Simulation summary

LaBiI6, neutral Bi monovacancy (V_Bi) in a sheet, calculated in a cell of 32 atoms by PBE => electron affinity 5.54 eV
orthorhombic Ti2NbTaSi4 (space group Pmmm) by PBE => D(E) averaged from about 0.4 eV below to about 0.4 eV above E_F 0.560 states/eV per atom
monoclinic platinum ditelluride (space group C2/m) by PBE+D3(BJ) => a 7.013 Å, length of lattice vector b 4.051 Å, cell length c 5.091 Å, density 10.34 g/cm3, average nearest-neighbor distance ⟨d_NN⟩ 2.704 Å, average nearest-neighbor distance around Pt (CN = 6) 2.705 Å; vs expt.: PtTe2 (moncheite, P-3m1): density 10.16 g/cm³
orthorhombic Cd3SSeTe(010) slab (space group Imm2), film 4.4 angstroms in thickness by PBE => ionisation energy 5.40 eV
trigonal In2CS(11-20) slab (space group P3m1), film 7.6 angstroms in thickness by HSE03 => calculated smallest valence-to-conduction band gap at the same k-point 1.055 eV
Pt (space group Fm-3m), neutral Pt vacancy, 27-atom cell, from the pure elements by GFN1-xTB (tight binding) => formation enthalpy -0.31 eV; vs expt.: Pt (fcc, Fm-3m): vacancy formation energy 1.32 eV
tetragonal Cs2SnBrClI4 (space group I4mm) by PBEsol => calculated maximum gap around the Fermi energy 1.943 eV, calculated gap between the highest occupied and lowest unoccupied levels 0.231 eV
CoAuCuIn (space group F-43m), (110) surface, 4.3 Å film by PW91 (remark: doubtful) => magnetic moment 0.32 μ_B/atom
chalcopyrite copper aluminum disulfide (space group I-42d) by PBE => a 5.334 Å, cell length c 10.55 Å; vs expt.: a = 5.323 Å
cubic Si7C (space group P-43m) by GFN1-xTB (tight binding) => D(E) averaged from about 0.4 eV below to about 0.4 eV above E_F 0.215 states/eV per atom
hexagonal diamond (carbon), (0001) surface, d_slab = 8.3 Å, hydrogen termination by HSE06@PBE => calculated energy band gap 3.25 eV; vs expt.: bulk C (diamond, Fd-3m): band gap 5.5 eV (298 K)
trigonal ScCuS2 (space group P3m1), neutral S monovacancy (V_S) (3-fold site), relative to the pure elements, supercell of 36 atoms by MACE-MPA-0 (machine-learned potential) => formation enthalpy 2.83 eV
monoclinic Y3AlO6(010) slab (space group Cm), film 6.9 angstroms in thickness by PET-OMAD-S (machine-learned potential) => surface formation energy 0.83 J/m²
Rh2As (space group Fm-3m), Sb substituting for As, 25% Sb by r2SCAN => D(E) averaged from about 0.4 eV below to about 0.4 eV above E_F 0.390 states/eV per atom
tetragonal Ag2InGaSe4(100) slab (space group I-4), film 6.0 angstroms in thickness by PBEsol => surface formation energy 0.58 J/m²
cubic AgCdSb (space group F-43m) by LDA => calculated energy band gap 0.00 eV